{"compound": "In5As4Sb", "space_group": "#160", "system": "at 1 GPa", "method": "GFN1-xTB (tight binding)", "wavenumber of the lowest-lying optical phonon at the Brillouin zone centre (negative if imaginary) [cm-1]": -25.50}
{"compound": "WBaF6", "space_group": "#225", "system": "uniaxial strain ε = +2% along [001]", "method": "r2SCAN", "theoretical density [g/cm^3]": 3.762, "average nearest-neighbor distance [angstrom]": 2.044, "minimum distance from Ba to its nearest neighbors [angstrom]": 2.580, "maximum distance from Ba to its first-shell neighbors [angstrom]": 2.678, "average transverse strain [%]": -0.157}
{"compound": "Al2GaBN4", "space_group": "#121", "system": "at 6 GPa", "method": "PET-MAD-S 1.6 (machine-learned potential)", "cell volume per atom [Å^3/atom]": 9}
{"compound": "Mg3BN3", "space_group": "P4/mmm", "system": "+2% uniaxial strain along [001], other dimensions held", "method": "PBEsol", "calculated min. direct gap [eV]": 0.551}
{"compound": "Zn3Te2O", "space_group": "#36", "method": "HSE06", "calculated bandgap [eV]": 1.5}
{"compound": "NbTaF8", "space_group": "#65", "method": "HSE06+D3(BJ)", "calculated bandgap [eV]": 1.0}
{"compound": "SnCdS2", "space_group": "#123", "system": "in the CdPbS2 lattice", "method": "SevenNet-0 (machine-learned potential)", "remark": "without LO-TO splitting", "maximum zone-center phonon frequency (no LO-TO splitting) [cm-1]": 111}
{"compound": "Al2CuPtAg2", "space_group": "#5", "method": "HSE03+SOC", "DOS within ~0.2 eV of E_F [states/eV per atom]": 0.315}
{"compound": "Lu2MgGeO6", "space_group": "#146", "system": "+2.4% equibiaxial strain in (0001)", "method": "HSE06+BSE", "real part of the complex refractive index at 589 nm with excitonic effects": 2.072}
{"compound": "Ga2BP3", "space_group": "#156", "method": "GLLB-SC", "calculated bandgap [eV]": 1.5}
{"compound": "WTiSi2O8", "space_group": "#44", "method": "rVV10", "calculated bandgap [eV]": 0.0}
{"compound": "TlKI2", "space_group": "#160", "method": "r2SCAN", "directionally averaged hole effective mass (harmonic mean) [m0]": 1.309}
{"compound": "Sc2SSe2", "space_group": "Immm", "method": "mBJ", "directionally averaged hole effective mass (harmonic mean) [m0]": 0.397}
{"compound": "SnZnPbTe3", "space_group": "#44", "system": "in the PbCdSnTe3 lattice", "method": "PBEsol", "wavenumber of the lowest-lying optical phonon at the Brillouin zone centre (negative if imaginary) [cm-1]": -87.40}
{"compound": "In4AsSb3", "space_group": "Pmm2", "system": "-2% biaxial strain in the (001) plane", "method": "PET-OMat-S (machine-learned potential)", "strain energy [meV/atom]": 4.529, "⟨σ_∥⟩ (tension positive) [GPa]": -1.095}
{"compound": "InV4MgN2", "space_group": "#187", "method": "r2SCAN", "DOS within ~0.2 eV of E_F [states/eV per atom]": 0.717}
{"compound": "Zn4SSe3", "space_group": "#156", "system": "at 1.5 GPa", "method": "PBEsol", "remark": "without LO-TO splitting", "maximum zone-center phonon frequency (no LO-TO splitting) [cm-1]": 322}
{"compound": "PSeCl", "space_group": "#160", "method": "rev-vdW-DF2", "cell volume per atom [Å^3/atom]": 22}
{"compound": "Zn5S2SeTe2", "space_group": "Cm", "method": "PBEsol", "bulk modulus B_0 [GPa]": 62}
{"compound": "AlIrRuMg", "space_group": "#216", "method": "PBEsol", "room-temperature resistivity [μΩ·cm]": 9}
{"compound": "PtAu2", "space_group": "C2/m", "system": "+2.4% uniaxial strain along [100], other dimensions held", "method": "CHGNet 0.3.0 (machine-learned potential)", "remark": "without LO-TO splitting", "maximum zone-center phonon frequency (no LO-TO splitting) [cm-1]": 99}
{"compound": "PbTe", "space_group": "#136", "system": "in the HgTe lattice", "method": "PBEsol", "remark": "without LO-TO splitting", "maximum zone-center phonon frequency (no LO-TO splitting) [cm-1]": 183, "expt.": "unstrained PbTe (Fm-3m): highest zone-centre phonon 31.69 cm⁻¹ (300 K, zone-centre TO phonon)"}
{"compound": "Zn2Ge3O8", "space_group": "C2/m", "method": "r2SCAN", "Ge–neighbour distance averaged over the 6 closest atoms [angstrom]": 1.903}
{"compound": "Zr3Zn", "space_group": "Pmmm", "method": "PET-OMat-S (machine-learned potential)", "bulk modulus B_0 [GPa]": 85}